With r²SCAN, we obtain for WCuO$_3$ (P4mm) a density of 7.29 g/cm³, an energy above competing phases of 97 meV/atom, a cohesive energy of 5.83 eV/atom and a states at Fermi level of 0.14 per eV per atom. With r²SCAN+U, we obtain for TiInF$_4$ (Cmcm) a volume of 15.7 Å³ per atom. With r²SCAN+rVV10, we obtain for fluorite zirconium dioxide an energy of formation of -3.76 eV per atom. Measurements on ZrO2 (phase not stated) find a formation enthalpy of -1097 kJ/mol, or -3.79 eV/atom (298 K). With r²SCAN, we obtain for Al$_2$BaLi$_4$P$_4$ (Immm) a density of 2.82 g/cm³ and a cohesive energy of 3.58 eV/atom. Calculations on manganese(II) orthosilicate (Mn$_2$SiO$_4$) (Fddd) with r²SCAN yield a volume of 11.2 Å³ per atom. When Mn2SiO4 (Pnma) is measured, the volume is 11.61 Å³/atom (diffraction). With HSE06+D3, we obtain for ReFeF$_7$ (P$\bar{1}$) a calculated band gap of 2.89 eV. Calculations on PtLa$_2$O$_5$ (C2/c) with r²SCAN yield an energy of formation of -2.55 eV per atom. With r²SCAN, we obtain for CuBS$_2$ (P$\bar{4}$m2) a volume of 14.1 Å³ per atom. With r²SCAN+rVV10, we obtain for RuCr$_2$S$_5$ (C2/c) a density of 4.88 g/cm³, an energy above competing phases of 132 meV/atom and a cohesive energy of 4.50 eV/atom. With r²SCAN, we obtain for MnTe2 (Pnnm) a volume of 28.5 Å³ per atom. In experiments on MnTe2 (Pa-3), the volume is 27.89 Å³/atom (diffraction). With r²SCAN+rVV10, we obtain for FeNdTe$_3$ (P$\bar{1}$) (remark: 4f moments left out) a largest atomic moment of 3.20 μB, a magnetisation of 0.00 T, a size of the spin polarisation at Fermi level of 0.00 % and a lead of parallel spins over the best other order of -18 meV per magnetic atom. Calculations on Lu8Cu4Mn3FeO20 (Pm) with r²SCAN+U yield a bulk modulus of 149 GPa. With r²SCAN, we obtain for MoZn$_2$O$_5$ (Pnnm) an energy of formation of -1.82 eV per atom. Calculations on the (110) surface plane of Ir$_7$Co (Fm$\bar{3}$m) with r²SCAN yield a surface energy of 2.92 J/m². Calculations on Cu$_2$GeO$_4$ (I4$_1$/a) with r²SCAN+U yield a bulk modulus of 113 GPa. With HSE06, with r²SCAN's spin-orbit correction, we obtain for ZnAl2Te4 (I-4) (light: 450, lifetime: 1, gap: HSE06, bands: semilocal) a calculated band gap in the cell of 2.18 eV. With GGA-PBEsol, we obtain for RuFeSi (Pnma) a bulk modulus of 272 GPa. Calculations on Ti8Co2CuC8 (I4/mmm) (bands: pbesol) with PBEsol+Gutzwiller yield a mass enhancement by the Gutzwiller approximation of 1.19, an electronic heat capacity coefficient γ by the Gutzwiller approximation, per formula unit of 24.9 mJ/(mol K²) and a root-mean-square local moment along one axis by the Gutzwiller approximation, on the most magnetic site of 1.46 μB. With r²SCAN+U, we obtain for hexagonal TlFeO(CO3) (P63/m) a calculated least direct gap of 2.02 eV. Calculations on germania (GeO$_2$) (Pa$\bar{3}$) with r²SCAN yield a shear modulus of 171 GPa and a Young's modulus of 426 GPa. As measured, GeO2 (amorphous) has a Young's modulus of 43 GPa. As measured, GeO2 (amorphous, vitreous) has a shear modulus of 18.1 GPa (298 K). Calculations on Cd$_4$HgTe$_5$ (R3m) with derived from G₀W₀@HSE06 yield a widening of HSE06's gap by G0W0 of 0.27 eV. With r²SCAN, we obtain for Mn3Pd2Ga (C2/m) a net moment of 0.00 μB per atom. Calculations on orthorhombic digallium triselenide with r²SCAN+rVV10 yield an energy of formation of -0.69 eV per atom. Experimentally, Ga2Se3 (phase not stated) has a formation enthalpy of -406 kJ/mol (298 K, emf cell). With r²SCAN, we obtain for Pt$_3$RhCo$_4$ (P4/mmm) an energy of formation of -0.10 eV per atom. With r²SCAN+DMFT at 600 K with a fixed double counting, paramagnetic, we obtain for Cu$_2$PtCo$_2$ (Cmmm) (double counting: fixed, bands: r2scan, kelvin: 600) a paramagnet's gap by DMFT of 0.0 eV, a paramagnet's largest lasting local moment along one axis by DMFT of 0.81 μB and a largest instantaneous local moment along one axis by DMFT of 1.61 μB. Calculations on Mn$_2$ThB$_2$ (I4/mmm) with r²SCAN yield a net moment of 0.00 μB per atom. Calculations on Y$_3$N (P6$_3$/mmc) with r²SCAN yield a volume of 23.9 Å³ per atom. With r²SCAN, we obtain for the (0001) surface plane of Sc$_3$Li$_2$AsS$_4$ (R$\bar{3}$m) a surface energy of 0.56 J/m². With r²SCAN, we obtain for La2CoN2 (I4/mmm) (remark: the magnetic order is undecided) a largest atomic moment of 1.50 μB, a magnetisation of 0.00 T, a size of the spin polarisation at Fermi level of 0.00 % and a lead of parallel spins over the best other order of -1 meV per magnetic atom. Calculations on TaHfN$_3$ (Pnma) with r²SCAN yield a net moment of 0.00 μB per atom. Calculations on molybdenum difluoride dioxide (MoO$_2$F$_2$) (Pmn2$_1$) (nonmagnetic calculation) with r²SCAN+rVV10 yield a calculated least direct gap of 3.49 eV. Calculations on Zr$_3$Sc$_3$Si$_2$P$_4$S$_{24}$Cl (P1) with HSE yield a calculated band gap of 2.49 eV.